First-principles data

Nb3ZrSi2C6 [P3m1, trigonal] | PET-OMAD-S (machine-learned potential) | volume: 13.1 Å³ per atom
B1 SiC | DFT-PBE (remark: doubtful) | energy relative to the Pmma structure: -35.61 meV/atom
Ni3Co2Fe4Mn [P4mm, tetragonal] | PET-OMat-S (machine-learned potential) | bulk modulus: 145 GPa
cubic AlP | DFT-PBE | Poisson's ratio (Hill average): 0.259 | Vickers hardness (empirical estimate): 7.133 GPa | longitudinal speed of sound in a polycrystal: 7.940 km/s | transverse speed of sound in a polycrystal: 4.527 km/s | elastic Debye temperature: 544.0 K [observed: Knoop hardness = 500 kgf/mm² (zincblende), Debye temperature = 687 K (300 K)]
HfGe3O8 [P-42m, tetragonal] | DFT-PBEsol | volume: 9.9 Å³ per atom
MoZrN2 [C2/m, monoclinic] | DFT-r2SCAN (remark: doubtful: it includes the strain energy of another functional's geometry) | formation energy: -1.07 eV per atom
monoclinic NaOH, uniaxial strain ε = +1.6% along [001] | GW (G₀W₀@PBE) | computed smallest direct gap: 5.613 eV
HfCaO2S [P4/mmm, tetragonal] | RPBE | computed band gap: 2.10 eV
CsLuF4 [R-3m] | DFT-PBEsol | bulk modulus: 59 GPa
half-Heusler CoMnSb | DFT-PBEsol | volume: 16.8 Å³ per atom
TiZrBa2O6 [Amm2, orthorhombic], +3% biaxial (001) strain at constant perpendicular cell length | GLLB-SC | computed band gap: 5.10 eV [observed: unstrained TiZrBa2O6 (alloy, Pm-3m): band gap = 3.3 eV (diffuse reflectance)]
CuInP2Se6, sheet, -1% uniaxial strain along a shortest lattice vector | DFT-PBEsol | mean distance to the nearest neighbour: 2.299 Å | height between the outermost atoms: 3.398 Å | shortest distance from Se to its first shell of neighbours: 2.202 Å | longest distance from Se to its first shell of neighbours: 2.208 Å | transverse strain in the plane: 0.431 %
Al2ScYO6 [P21/c, monoclinic], at a pressure of 2.5 GPa | DFT-PBEsol | volume: 11.1 Å³ per atom
LaSi2NbO8 [I-4m2] | HSE06@PBE | computed band gap: 4.35 eV
NiPdPt2Si4 [Pm, monoclinic], -1.5% (001) biaxial strain | DFT-PBEsol | lattice constant a: 5.368 Å | lattice constant b: 3.458 Å | lattice constant c: 5.994 Å | density: 9.964 g/cm³ | mean distance to the nearest neighbour: 2.370 Å | shortest distance from Pd to its first shell of neighbours: 2.395 Å
MgZnO2 [Pmn21], +1.6% biaxial strain in the (001) plane | DFT-PBE | static dielectric constant: 8.1